Calculated properties

Task: estimate the DFT-r2SCAN result for FePd9Zn2 in P4/mmm.
Answer: density of electronic states g(E) within roughly 0.4 eV on either side of the Fermi level 0.770 states/eV per atom, DOS spin polarization near EF -18.27 % and maximum spin magnetic moment on a single atom 3.445 Bohr magnetons

Q: What does HSE12 give for B4MgSn in P6/mmm?
A: The calculated band gap Eg is 0.00 eV.

Q: What does MACE-MPA-0 (machine-learned potential) give for Al2Ga5P3Sb4 in R3m (+2% equibiaxial strain in (0001))?
A: The E_strain is 7.610 meV/atom and the average in-plane normal stress (+ tensile, − compressive) is 2.315 GPa.

Q: What does MVS give for Nb2S2Se8Ti3 in P3m1 (at the lattice parameters of Nb2Sn3S2Se8)?
A: The density of electronic states g(E) within roughly 0.4 eV on either side of the Fermi level is 0.574 states/eV per atom.

Q: What does MACE-MPA-0 (machine-learned potential) give for GaMn2Nb in Fm-3m?
A: The VRH shear modulus G is 89.82 GPa, the polycrystalline Young's modulus (Hill) is 229.6 GPa, the elastic stiffness coefficient c11 is 248.3 GPa, the elastic stiffness coefficient c12 is 134.8 GPa, the elastic stiffness coefficient c44 is 122.1 GPa and the VRH Poisson's ratio is 0.278.

Q: What does SevenNet-l3i5 (machine-learned potential) give for GeTaV in I4/mmm?
A: The elastic stiffness coefficient c44 is 60.07 GPa and the VRH Poisson's ratio is 0.404.

Task: estimate the DFT-PBEsol result for Ag2Rh5 in I4/mmm.
Answer: compression modulus 217 GPa

Task: estimate the DFT-PBEsol result for CrFeCo4Al2 in R-3m.
Answer: compression modulus 217 GPa

Task: estimate the MACE-MPA-0 (machine-learned potential) result for Co2Cu3NiRu in Amm2.
Answer: formation energy 0.13 eV/atom

Q: What does DFT (LDA) give for CoFePt2 in Imm2?
A: The M_orb for the most magnetic atomic species is 0.040 Bohr magnetons.

Task: estimate the DFT-PBEsol result for As3Mg2PPt10 in C2 (at the lattice parameters of Mg2Ni10As3P).
Answer: density of electronic states g(E) within roughly 0.4 eV on either side of the Fermi level 0.342 states/eV per atom

Task: estimate the DFT-r2SCAN result for As2GaNi7 in I4/mmm.
Answer: volume 12.3 A^3/atom

Task: estimate the r2SCAN+rVV10 result for In2Sn2Te5 in P-3m1 (ordered P-3m1 structure with 29% unlike-atom pairs).
Answer: unit cell dimension a 4.351 Å, c lattice constant 17.43 Å, D_calc 6.422 g/cm³ and mean distance to the closest neighbouring atom 3.014 Å

Q: What does DFT-r2SCAN give for WTiSi2 in Pmn21?
A: The density of electronic states g(E) within roughly 0.2 eV on either side of the Fermi level is 0.407 states/eV per atom.

Task: estimate the DFT-r2SCAN result for AgNi2InSb in P3m1.
Answer: volume 17.0 A^3/atom

Task: estimate the PET-OMat-S+D3(BJ) (machine-learned potential) result for C7H9N in Fdd2 (pressurized to 1 GPa).
Answer: volume 8.4 A^3/atom
Experimentally, C7H9N (Fdd2) at ambient pressure has a volume of 9.48 Å³/atom (120 K, diffraction).